1. vulcanite CuTe [No. 59]: rev-vdW-DF2 longitudinal velocity of sound 2.79 km s⁻¹, v_T 1.56 km s⁻¹, θ_D 179 K
2. cubic Cu [No. 225]: rVV10 longitudinal velocity of sound 4.86 km s⁻¹, v_T 2.38 km s⁻¹, θ_D 340 K; vs experimental value: longitudinal speed of sound 5.01 km/s (298 K), transverse speed of sound 2.325 km/s (polycrystal, 295 K), Debye temperature 330 K (single crystal, from elastic constants, from literature single-crystal elastic constants)
3. cubic Eu [No. 229]: r2SCAN+rVV10 longitudinal velocity of sound 2.21 km s⁻¹, v_T 1.28 km s⁻¹, θ_D 118 K; vs experimental value: Eu (phase not stated): Debye temperature 118 K (low-temperature limit (0 K))
4. alpha-Cr: revPBE longitudinal velocity of sound 6.63 km s⁻¹, v_T 4.14 km s⁻¹, θ_D 585 K; vs experimental value: longitudinal speed of sound 6.65 km/s (polycrystal, 293 K), transverse speed of sound 3980 m/s (A2 (bcc), 323 K), Debye temperature 630 K (calorimetric, low-temperature limit)